DFT results

Formula  Space group  Case  Theory  Calculated band gap [eV]  experimental value
gallium mononitride  -  (0001)-plane biaxial strain: -3%  HSE06@PBE  3.32  unstrained GaN (2H, P63mc): band gap 3.39 eV (300 K)
cubic InAl3As4  P-43m  -  r2SCAN meta-GGA  1.90  -
β-carborundum  -  at a pressure of 20 GPa  HSE06@PBE  2.24  SiC (β (cubic, diamond-type), F-43m) at ambient pressure: band gap 2.2 eV
rock-salt RbH  Fm-3m  -  GW (G0W0@PBE)  5.22  band gap 4.91 eV (powder, optical transmission)